In the lab, BiTaO4 (Pnna) shows a volume of 13.72 Å³/atom (diffraction). When BiTaO4 (bismuth tantalate) (Cm) is calculated with r²SCAN+D3(BJ)-ATM, the mean atomic volume is 15.2 A^3/atom.
When LiCuS (Cmcm) is calculated with HSE12s, the mean atomic volume is 14.9 A^3/atom.
We ran PBEsol on Hf4In (Immm) and found that its mean atomic volume is 21.6 A^3/atom.
We ran SevenNet-l3i5 (machine-learned potential) on In3Ga3AlSb7 (R3m) and found that its mean atomic volume is 32.9 A^3/atom.
In experiments on unstrained Zr2Si (I4/mcm), the volume is 19.39 Å³/atom (diffraction). When Zr2Si (dizirconium silicide) (I4/mcm) (ε_biax = +1.6% in the (001) plane) is calculated with HSE06, the mean atomic volume is 19.7 A^3/atom.
When BaScMg2In2 (P-3m1) is calculated with PET-OMat-S (machine-learned potential), the mean atomic volume is 29.4 A^3/atom.
We ran AM05 on SrNi2Al3 (P6/mmm) and found that its mean atomic volume is 16.9 A^3/atom.
When MgHg2Te3 (Cmc21) is calculated with optB86b-vdW, the mean atomic volume is 35.1 A^3/atom.
We ran PET-OMAD-S (machine-learned potential) on In2Al2NSb3 (P-4m2) and found that its mean atomic volume is 26.1 A^3/atom.
When CsZnI3 (Cmc21) is calculated with LDA, the mean atomic volume is 39.4 A^3/atom.
We ran MS-B86bl on Ti2ZnPb (P4/mmm) and found that its mean atomic volume is 17.8 A^3/atom.
We ran PBEsol+D3(BJ) on Na2BaSrAs2 (P-4m2) and found that its mean atomic volume is 30.6 A^3/atom.
When SrMg2AuAg (Fmm2) is calculated with SCAN+rVV10, the mean atomic volume is 23.4 A^3/atom.
We ran r2SCAN on HgCd3Se4 (P-43m) and found that its mean atomic volume is 29.0 A^3/atom.
When LuTlS2 (R-3m) is calculated with optB88-vdW, the mean atomic volume is 25.2 A^3/atom.
We ran r²SCAN+D3(BJ)-ATM on BaZn2O3 (Immm) and found that its mean atomic volume is 13.2 A^3/atom.
We ran SevenNet-l3i5 (machine-learned potential) on NbCoMo4 (Cmmm) and found that its mean atomic volume is 15.6 A^3/atom.
We ran PET-OMAD-S (machine-learned potential) on Rb4AuBr2Cl (P2/m) and found that its mean atomic volume is 39.0 A^3/atom.
We ran r²SCAN+SOC on Ti2GeC (R3m) and found that its mean atomic volume is 13.3 A^3/atom.
We ran PBEsol+D3(BJ) on LuFClI (R3m) and found that its mean atomic volume is 22.2 A^3/atom.
We ran HSE06 on Mg5CdS2Se2Te2 (P1) and found that its mean atomic volume is 27.6 A^3/atom.
When CuAuCdSiTe4 (I-4) is calculated with r²SCAN+rVV10, the mean atomic volume is 28.9 A^3/atom.
In the lab, MgGeO3 (R-3) shows a volume of 9.67 Å³/atom (diffraction). When ilmenite-type magnesium metagermanate is calculated with OFR2, the mean atomic volume is 9.7 A^3/atom.
When Al4NPAs2 (I-4) is calculated with GFN1-xTB (tight binding), the mean atomic volume is 18.6 A^3/atom.